Calculated properties

According to DFT-r2SCAN, the sodium lutetium fluoride Na3LuF6 (No. 7) has a magnetic moment of 0.00 μB/atom.

At the DFT-HSE06 level, the potassium thorium tungsten oxide K2ThWO6 (No. 225) shows a theoretical least direct gap of 3.94 eV.

According to DFT-r2SCAN, the magnesium sulfide MgS (No. 216) has a static dielectric constant of 6.2. Experimentally, MgS (rock salt, Fm-3m) has a static permittivity of 11.

According to r2SCAN+rVV10, RbVTeO6 (No. 46) has a formation energy of -1.94 eV/atom.

According to r2SCAN+rVV10, PtGa2Se4 (P2/m) has a magnetic moment of 0.00 μB/atom.

According to r2SCAN+rVV10, CsCu2I3 (Cmcm) has a volume of 33.9 Å³/atom. Measurements on CsCu2I3 (Cmcm) find a volume of 35.30 Å³/atom (diffraction).

According to r2SCAN+rVV10, Ti2O3(C4O4) (No. 65) (remark: without LO-TO splitting) has a highest zone-center phonon of 1816 cm-1.

At the r2SCAN+rVV10 level, AcBr2F (P63/mmc) shows a density of 5.86 g/cm³.

At the DFT-r2SCAN level, the barium titanium oxide Ba2TiO4 (No. 12) shows a theoretical band gap of 4.37 eV.

At the PBEsol with the coupling to phonons level, LaCuSn3 intermetallic (No. 107) shows a Sommerfeld coefficient γ of 9.38 mJ/(mol K²).

At the DFT-r2SCAN level, NaGaF4 (Cmc21) shows a formation energy of -2.97 eV/atom.

According to DFT-r2SCAN, CaSnP2Se6 (No. 4) has a formation energy of -0.67 eV/atom.